Measurements on TiO2 (I41/amd) at ambient pressure find a volume of 11.35 Å³/atom (298 K, diffraction). Calculations on anatase TiO2 in I41/amd (at 8 GPa) with rigid-ion Morse (force field) yield a cell volume per atom of 11.0 Å³/atom. With PET-OMat-S (machine-learned potential), we obtain for ordered Na0.5Li0.5V2O4 in #216 a lowest zone-centre optic mode frequency (negative when imaginary) of -824.9 1/cm. With PET-OMAD-S (machine-learned potential), we obtain for H2SnWO6 in #148 a cell volume per atom of 8.9 Å³/atom. Calculations on NiAgAl3 in P3m1 (+2.4% biaxial strain in the (0001) plane) with r2SCAN+rVV10 yield an electronic DOS in a window of about ±0.4 eV centered on the Fermi energy of 0.203 states/eV per atom, an E_strained − E_unstrained of 14.66 meV per atom and a mean biaxial stress (tension positive) of 6.129 GPa. Calculations on yttrium aluminum oxide (Y3AlO6) in #146 with MACE-MPA-0 (machine-learned potential) yield a Hill shear modulus of 68.28 GPa, an isotropic Young's modulus in the Voigt–Reuss–Hill (VRH) scheme of 177.9 GPa, an elastic tensor component C11 of 277.1 GPa, an elastic tensor component C12 of 136.6 GPa, an elastic tensor component C13 of 92.48 GPa and an elastic tensor component C33 of 194.4 GPa. As measured, Au2Pb (Fd-3m) has a volume of 20.75 Å³/atom (diffraction). Calculations on Au2Pb intermetallic in #227 with revTPSS yield a cell volume per atom of 21.0 Å³/atom. Measurements on AlP (F-43m) find a zone-centre TO phonon of 54.5 meV (zincblende). With LDA, we obtain for zinc-blende AlP in F-43m (remark: without LO-TO splitting) a top zone-centre optical mode of 441 1/cm. Calculations on Li2SiWO6 in #83 with PBEsol yield a density of 5.651 g cm⁻³, an average nearest-neighbor distance of 1.908 Å, a cell parameter a of 5.019 Å, a c-axis lattice parameter of 3.753 Å and an average of the 6 shortest interatomic distances from the Si site of 1.805 Å. Measurements on BiO2 (P21/m) find a volume of 23.80 Å³/atom (298 K, diffraction). With r²SCAN, we obtain for bismuth oxide (BiO2) in #141 a cell volume per atom of 17.6 Å³/atom. Experiment gives Sn (Fd-3m) a Debye temperature of 210 K (gray). Experiment gives Sn (I41/amd) a longitudinal speed of sound of 3320 m/s (298 K, rolled) and a transverse speed of sound of 1600 m/s (298 K, approximate typical value). Experiment gives Sn (beta (white tin), I41/amd) a Poisson's ratio of 0.33. Experiment gives Sn (body-centred tetragonal, I41/amd) a Knoop hardness of 7 kgf/mm². Calculations on alpha-Sn in Fd-3m with PBE yield a Poisson's ratio ν_H in the Hill approximation of 0.261, a hardness (Vickers, empirical estimate) of 3.069 GPa, a longitudinal wave velocity of the polycrystalline aggregate of 3.427 km/s, a transverse acoustic velocity v_T in polycrystalline form of 1.950 km/s and a Debye temperature from elastic constants of 193.9 K. With r2SCAN+D4, we obtain for CdBe4S3Se2 in #160 a harmonic average of the effective mass of holes over crystal directions of 0.689 m0. Calculations on MgSiN2 in #187 with PBEsol+D3(BJ) yield a cell volume per atom of 12.5 Å³/atom. Calculations on In2NSb in P-4m2 with PW91 yield a cell volume per atom of 24.6 Å³/atom. Calculations on zinc selenide (ZnSe) (on the lattice of ZnS) with PBE yield an average nearest-neighbor distance of 2.359 Å and an average of the 4 shortest interatomic distances from the Se site of 2.359 Å. Calculations on fcc Cd with PW91 yield an electronic DOS in a window of about ±0.2 eV centered on the Fermi energy of 0.374 states/eV per atom. With r²SCAN, we obtain for ordered Sn0.5Si1.5GeC in #8 (+1% biaxial strain in the (001) plane, other dimensions held) an E_strained − E_unstrained of 2.605 meV per atom and a mean biaxial stress (tension positive) of 2.644 GPa. With PBE, we obtain for Mg4SnGe in P4/mmm an elastic tensor component C44 of 33.28 GPa, a Poisson's ratio ν_H in the Hill approximation of 0.222, a longitudinal wave velocity of the polycrystalline aggregate of 5.171 km/s, a transverse acoustic velocity v_T in polycrystalline form of 3.092 km/s and a Debye temperature from elastic constants of 351.1 K. Calculations on MgZn4SeTe4 in Imm2 (+1.2% uniaxial strain along [001]) with PBE yield a d_max from Mg to its first coordination shell of 2.791 Å and an average strain perpendicular to the loading direction of -0.422 %. Calculations on ordered Ga0.5Al0.5P in #156 with PBE yield a cell volume per atom of 20.8 Å³/atom. With SevenNet-l3i5 (machine-learned potential), we obtain for Cu2MgSiO4 in #164 an incompressibility of 165 GPa. Calculations on Mg3Cu2O5 in Immm with PBE+D3 yield a calculated bandgap energy of 0.00 eV. Calculations on Cd3BeS3Se in #156 with HSE06 yield a calculated direct gap E_g,dir of 2.037 eV. With WC, we obtain for cubic Na3SbS4 (+1% uniaxial strain along [111]) a calculated direct gap E_g,dir of 1.805 eV. Calculations on lithium beryllium phosphide (LiBeP) in #129 (+1.5% biaxial strain in the (001) plane, other dimensions held) with PBEsol yield an E_strained − E_unstrained of 3.157 meV per atom and a mean biaxial stress (tension positive) of 2.604 GPa. Calculations on SnSi6Ge7 in #160 with PET-MAD-S 1.6 (machine-learned potential) yield a lowest zone-centre optic mode frequency (negative when imaginary) of 35.57 1/cm. With GLLB-SC, we obtain for an atomically thin sheet of ordered In0.5AlGa0.5Se3 a harmonic average of the effective mass of holes over crystal directions of 0.529 m0. Calculations on VGeSi in I4mm with SevenNet-0 (machine-learned potential) yield a lowest zone-centre optic mode frequency (negative when imaginary) of 111.4 1/cm. With optB88-vdW, we obtain for paratellurite (TeO2) a harmonic average of the effective mass of holes over crystal directions of 1.748 m0. As measured, SrTiO3 (Pm-3m) has a highest zone-centre phonon of 546 cm⁻¹ (cubic perovskite, earlier experimental reports). Calculations on cubic SrTiO3 in Pm-3m with PBE (remark: without LO-TO splitting) yield a top zone-centre optical mode of 509 1/cm. With PBE, we obtain for Ba2H3NS6 in #189 a lowest zone-centre optic mode frequency (negative when imaginary) of -53.66 1/cm. With PBEsol, we obtain for Cs2PbSnBr6 in Fm-3m a cell volume per atom of 39.3 Å³/atom. Calculations on YInN2 in P4/mmm with PET-OMAD-S (machine-learned potential) yield an elastic tensor component C44 of 95.46 GPa.